Calculated properties

When a sheet of In8 S1 Se5 Te2 (Pm) (layer count 2) is calculated with PBE0@PBE (remark: doubtful), the EA is 4.01 eV.
We ran PBE on the (010) surface of In4AlP4Sb (Cm) (4.2 Å film) and found that its E_vac − E_VBM is 5.36 eV.
When the (110) surface of zincblende GaSb (4.3 Å slab) is calculated with PBE, the E_vac − E_VBM is 4.72 eV. In experiments on the (110) surface of GaSb (F-43m), the ionisation energy is 4.91 eV ((110) face).
We ran r²SCAN on the (100) surface of lanthanum silicide (LaSi) (Cmcm) (6.9 Å slab) and found that its vacuum work function is 3.51 eV.
We ran PBE on the (110) surface of O2 Si1 (I-4) (18.8 Å slab) and found that its EA is 4.26 eV. As measured, O2 Si1 (phase not stated) has an electron affinity of 0.9 eV.
When a neutral vacancy on the Sn sublattice (VSn) (site 1 of 3) in Ge1 O8 Sn3 (Pmmm) (supercell size: 24 atoms, reference: pure elements) is calculated with r²SCAN (remark: doubtful: it includes the strain energy of another functional's geometry), the E_f is 12.62 eV.
We ran LDA on a neutral Na vacancy (10-fold site) in Na4HgP2 (R-3m) (28-atom cell, from the pure elements) (remark: doubtful: it includes the strain energy of another functional's geometry) and found that its E_f is 1.82 eV.
We ran LDA on β-Si3N4 (P63/m) and found that its heat of formation is -1.49 eV per atom. Experiment gives it a formation enthalpy of -828 kJ/mol, or -1.226 eV/atom (powder, 298.15 K, fluorine combustion calorimetry).
We ran PBEsol on a neutral vacancy on the Ti sublattice (VTi) in zirconium titanium silicide (ZrTiSi4) (Amm2) (supercell size: 30 atoms, reference: pure elements) and found that its E_f is 2.99 eV.
When the (010) surface of gallium aluminum sulfide (GaAlS3) (C2/m) (3.6 Å slab) is calculated with PBEsol, the E_surf is 0.37 J/m2.
We ran PBE on the (100) surface of lanthanum iridium silicide (LaIrSi3) (I4mm) (8.6 Å slab) and found that its DOS near EF (about ±0.2 eV) is 0.477 states/eV per atom.
We ran PBE+D3(BJ) on a sheet of Bi1 I1 Te1 (P3m1) (layer count 2) (remark: doubtful) and found that its E_vac − E_VBM is 5.06 eV.
When CoPt2Cu intermetallic (Pmmm) is calculated with r²SCAN, the DOS near EF (about ±0.2 eV) is 0.578 states/eV per atom, the mean carrier speed at the Fermi energy is 5.069 10⁵ m/s, the spin polarization near EF is -43.70 % and the maximum atom-resolved spin moment is 2.213 μB.
We ran PBE on hafnium niobium tungsten nitride (Hf2Nb3WN6) (P3m1) and found that its DOS near EF (about ±0.4 eV) is 0.320 states/eV per atom.
When the (001) surface of CsI3 (Pnma) (5.0 Å film) is calculated with PBE+D3(BJ), the E_vac − E_VBM is 5.99 eV.
When the (001) surface of monoclinic ZrO2 (P21/c) (5.3 Å slab) is calculated with PBEsol (remark: doubtful: a label or description may not fit the structure that was computed), the EA is 3.22 eV. Measurements on ZrO2 (phase not stated) find an electron affinity of 2.07 eV.
When Pb-site Ge (GePb) in Li6PtPb2 intermetallic (P-62m) (1 out of 6) is calculated with PBEsol (remark: doubtful), the substitution energy is -0.07 eV.
We ran BLYP on Hg-site Cu (CuHg) in mercury chromium sulfide (HgCr2S4) (I41/amd) (1 out of 4) (remark: doubtful) and found that its DOS near EF (about ±0.4 eV) is 0.188 states/eV per atom and its spin polarization near EF is 83.49 %.
When a neutral Zn vacancy in MgZnGe2O6 (R3) (40-atom cell) is calculated with PBEsol, the average outward displacement of the defect's nearest neighbors is 0.080 angstrom and the maximum host-atom displacement is 0.126 angstrom.
We ran PBEsol on Ta-site W (WTa) in ferroelectric LiTaO3 (R3c) (1 out of 8) (remark: doubtful: it includes the strain energy of another functional's geometry) and found that its substitution energy is 3.25 eV.
When tungsten molybdenum telluride (WMoTe4) (Pmmn) is calculated with LDA (remark: doubtful), the me* is 0.47 mₑ.
We ran MACE-MPA-0 (machine-learned potential) on a neutral vacancy on the Y sublattice (VY) (site 2 of 3) in monoclinic Y2O3 (O-rich environment, 30 atoms per supercell) and found that its E_f is 2.64 eV.
We ran PBEsol+D3 on a sheet of SnSTe (P3m1) (2 layers) and found that its DOS near EF (about ±0.2 eV) is 0.350 states/eV per atom.
We ran AM05 on a neutral vacancy on the Al sublattice (VAl) in indium aluminum nitride (InAlN2) (P3m1) (biaxial ε∥ = +1.6%, (0001) plane in the ordered lattice's basis, cell size 36 atoms) and found that its net spin magnetization integrated over the cell is 2.946 μB and its maximum atom-resolved spin moment is 0.578 μB.